Computed values

crystal, space group, system, theory, net spin moment [Bohr magnetons per atom], observed
Cl6LiTiTl2, -, "(10-10)-oriented film, about 12 Å thick (on the ordered crystal's own axes), with Br for the outermost Cl", HSE06, 0.10, -
EuGe3Pt, "I4mm, No. 107", -, r²SCAN, 1.35, "saturation moment per atom = 1.3 μB (BaNiSn3-type tetragonal, single crystal, in a saturating field, 1.85 K, magnetisation)"
EuCu2Si2, I4/mmm, -, LDA (VWN), 1.33, -
FePd4Zr, "F-43m, No. 216", -, r²SCAN, 0.54, -